Simulation summary

crystal  symmetry  system  functional  remark  result  experimental value
Sn2Te3  R-3m, no. 166  (0001) in-plane biaxial strain of +1.2%  r2SCAN meta-GGA  -  N(E) within ~0.2 eV of EF 0.490 states/eV per atom  -
Al3B3Sb4As2  P3m1, no. 156  (0001) in-plane biaxial strain of -1.6%  MN15-L  -  N(E) within ~0.4 eV of EF 0.112 states/eV per atom  -
Zr2TiS2Se4  P3m1  -1% biaxial strain in the (0001) plane  HSE06+D3(BJ)  -  computed band gap 0.37 eV  -
YSc2S3  P-3m1, no. 164  -2% strain applied along the [11-20] axis  MACE-MPA-0 (machine-learned potential)  -  volume 18.7 Å^3/atom  -
NbAl6  C2/m, no. 12  -  r2SCAN meta-GGA  -  unit-cell parameter a 9.550 angstrom; unit cell dimension b 2.842 angstrom; lattice parameter c 8.557 angstrom; density ρ 3.699 g/cm^3; mean NN distance 2.766 angstrom; angle between the a and c axes of the conventional cell 99.91 degrees  -
Pd5PbAs  P4/mmm, no. 123  (001) in-plane biaxial strain of -2.4%  HSEsol  doubtful  N(E) within ~0.2 eV of EF 0.219 states/eV per atom  -
ordered Hf0.5Zr0.5Ag4  C2/m, no. 12  -  DFT (PBEsol)  -  average of the 12 shortest interatomic distances from the Hf site 2.925 angstrom  -
SO2  Aea2, no. 41  +1% strain applied along the [010] axis  rev-vdW-DF2  -  electron effective mass 2.55 m0  -
MgSn4Se5  I4/m, no. 87  -  DFT (PBEsol)  -  lowest ω_opt(Γ) (< 0 if imaginary) 26.30 cm-1  -
Ca3Cu2O4Cl2  I4/mmm, no. 139  (100) in-plane biaxial strain of +1%  r2SCAN meta-GGA  -  N(E) within ~0.4 eV of EF 0.142 states/eV per atom; energy difference ΔE with respect to the unstrained lattice 0.914 meV atom⁻¹; average in-plane stress (σxx + σyy)/2 (tensile > 0) 1.238 GPa  -
Mg2CdGeS4  Cm  +1% biaxial strain in the (001) plane  r2SCAN+rVV10  -  computed band gap 0.18 eV  -
MoMnCo6  P-6m2, no. 187  -  r2SCAN+rVV10  doubtful: it includes the strain energy of another functional's geometry  formation enthalpy 0.15 eV atom⁻¹  -
La2CoAg  R-3m, no. 166  -  r2SCAN meta-GGA  doubtful  Fermi-surface average of vF 3.701 10⁵ m/s  -
NpSi2  C2/c  +3.6% uniaxial strain along [010], other dimensions held  DFT (PBEsol)  doubtful  energy difference ΔE with respect to the unstrained lattice 17.05 meV atom⁻¹  -
LuCu2Al3  P6/mmm, no. 191  -  PET-OMat-S (machine-learned potential)  -  elastic stiffness constant C44 73.90 GPa; Poisson's ratio (Hill) 0.222; longitudinal sound speed in the polycrystalline material 5.369 km/s; polycrystalline shear wave velocity 3.211 km/s; elastic Debye temperature θD 416.7 K  -
CdHg3S2Te2  R3m, no. 160  -  B3LYP  -  computed band gap 0.00 eV  -
TaCr6Ge6  P6/mmm  -  SOGGA  -  computed band gap 0.00 eV  -
ordered MgS0.6Se0.4  Cm, no. 8  -  SevenNet-0 (machine-learned potential)  -  lowest ω_opt(Γ) (< 0 if imaginary) 72.24 cm-1  -
PbZn4Te5  I-4m2, no. 119  -  PET-OMat-S (machine-learned potential)  without LO-TO splitting  highest phonon wavenumber at q = 0 (without LO–TO splitting) 182 cm-1  -
XeC2O4F2  C2/m  -  r2SCAN+D3(BJ)  without LO-TO splitting  highest phonon wavenumber at q = 0 (without LO–TO splitting) 2382 cm-1  -
MgVO3  Cmcm, no. 63  -  MACE-MPA-0 (machine-learned potential)  without LO-TO splitting  highest phonon wavenumber at q = 0 (without LO–TO splitting) 939 cm-1  -
Ac2HfN2Te2  I4/mmm, no. 139  -  SevenNet-0 (machine-learned potential)  -  volume 23.3 Å^3/atom  -
rutile VO2  -  -1.5% strain applied along the [110] axis  r2SCAN meta-GGA  -  volume 9.7 Å^3/atom  unstrained VO2 (P42/mnm): volume 9.77 Å³/atom (diffraction)
MgLaAgSi2  I-4m2  -  DFT (PBEsol)  -  N(E) within ~0.2 eV of EF 0.475 states/eV per atom  -
Hf2MnAu9  P4/mmm, no. 123  fixed Nb2MnAu9 cell  r2SCAN meta-GGA  -  N(E) within ~0.4 eV of EF 0.682 states/eV per atom; spin polarization ratio near the Fermi energy -8.07 %; maximum spin magnetic moment on a single atom 4.547 μ_B  -
MgLi3  Pm-3m, no. 221  fixed MgGa3 cell  MVS  -  N(E) within ~0.2 eV of EF 0.394 states/eV per atom  -
CuNi  Pmma, no. 51  -  SevenNet-l3i5 (machine-learned potential)  -  formation enthalpy 0.03 eV atom⁻¹  -
Zr3O  R-3c, no. 167  +1.5% strain applied along the [11-20] axis  SCAN+rVV10  -  N(E) within ~0.2 eV of EF 0.403 states/eV per atom  -
Mo3InO9  P6mm, no. 183  uniaxial ε_[0001] = +3.6%, ε⊥ = 0  r2SCAN meta-GGA  -  mean NN distance 1.886 angstrom; d_min(Mo–first shell) 1.704 angstrom; longest Mo bond length in the first coordination shell 1.929 angstrom  -
PdAu6Al  I4/mmm  -  DFT (PBEsol)  -  formation enthalpy -0.22 eV atom⁻¹  -
Ti2Ni4InGa  P4/mmm  -  PET-OMat-S (machine-learned potential)  -  volume 13.7 Å^3/atom  -
Ti3Co2NiSi3  Cm, no. 8  -  optPBE-vdW  doubtful: it includes the strain energy of another functional's geometry  formation enthalpy -0.35 eV atom⁻¹  -